First-principles data

## InGd2 in P6_3/mmc
r²SCAN results
atomic volume: 28.9 Å^3/atom
experiment: volume = 28.57 Å³/atom (diffraction)

## ordered In0.5Ga0.5BiS in Cm
r2SCAN+D3(BJ) results
effective mass of electrons: 0.18 m_0